First-principles data

Formula, Space group, observed, Theory, Result
ErOI, P4/nmm, -, r²SCAN+rVV10, crystallographic density D_x 7.46 g/cm^3; energy above the convex hull of competing phases -131 meV/atom
ZrMnSi2, Pbam, ZrMnSi2 (Immm): volume = 14.72 Å³/atom (diffraction), r2SCAN, cell volume per atom 14.9 A^3/atom